| crystal | symmetry | case | method | remark | calculated band gap E<sub>g</sub> [eV] | measured |
|---|---|---|---|---|---|---|
| Ca<sub>3</sub>SnI<sub>8</sub> | P3m1 | - | GGA-PBEsol | - | 2.02 | - |
| 1T-stannic sulfide | - | -2.4% uniaxial strain parallel to [1-100] | HSE06@PBE | - | 1.97 | unstrained SnS2 (P-3m1): band gap = 2.34 eV (indirect absorption edge at 5-300 K) |
| Bi<sub>3</sub>Te<sub>2</sub>Se | P3m1 | (0001)-plane biaxial strain: -2.4% | PBE0@PBE | doubtful: the step to a band edge, which was taken from another method's bands, may not hold here | 0.92 | - |
| K4HgP2 | R-3m | - | HSE06@PBE | - | 1.52 | - |
| KNbS<sub>3</sub> | R3m | - | MS2 | - | 0.65 | - |
| Zn2SSe | P-4m2 | -0.5% uniaxial strain along [100] | HSE06@PBE | - | 2.72 | - |
| WMo<sub>3</sub>O<sub>12</sub> | - | nanosheet, uniaxial strain of +2% in the sheet plane, transverse to the shortest primitive vector | HSEsol | - | 1.04 | - |
| TiVSi | R3m | at a pressure of 12 GPa | r²SCAN | - | 0.00 | - |
| AlB<sub>3</sub>N<sub>4</sub> | Imm2 | at a pressure of 8 GPa | HSE | - | 4.49 | - |
| In<sub>2</sub>Ga<sub>2</sub>N<sub>3</sub>As | Pmm2 | (100)-plane biaxial strain: +1% | DFT-LDA | - | 0.00 | - |
| SnGeO<sub>3</sub> | C2/c | - | GGA-PBE | - | 1.39 | - |
| HfZrO<sub>4</sub> (hafnium zirconate) | I-4m2 | - | GLLB-SC | - | 7.26 | - |